Simulation summary

[r2SCAN] LiAsF6 [Fm-3m], on the lattice of LiPF6: min. optical phonon freq. at Γ (imag. as negative) = -102.8 cm⁻¹
[r2SCAN] half-Heusler TaFeSb, +0.8% biaxial strain in the (111) plane: min. optical phonon freq. at Γ (imag. as negative) = 177.7 cm⁻¹, average κL at 300 K = 28.43 W m⁻¹ K⁻¹, lattice thermal conductivity perpendicular to the c axis at 300 K = 28.41 W m⁻¹ K⁻¹, c-axis lattice thermal conductivity at 300 K = 28.48 W m⁻¹ K⁻¹, κl,avg (300 K, no isotope scattering) = 28.70 W m⁻¹ K⁻¹; vs measured: unstrained TaFeSb (F-43m): thermal conductivity 8.8 W/(m K) (polycrystal, 295 K, laser flash)
[MACE-MPA-0+D3(BJ) (machine-learned potential)] ThSe₂Cl₂ [C2/m, No. 12], +1.5% biaxial strain in the (001) plane: min. optical phonon freq. at Γ (imag. as negative) = 49.28 cm⁻¹
[PET-OMat-S (machine-learned potential)] ordered Cd₀.₇₅Zn₀.₂₅Te₀.₇₅S₀.₂₅ [Pmm2, No. 25], +2% uniaxial strain along [001], other dimensions held: min. optical phonon freq. at Γ (imag. as negative) = 32.45 cm⁻¹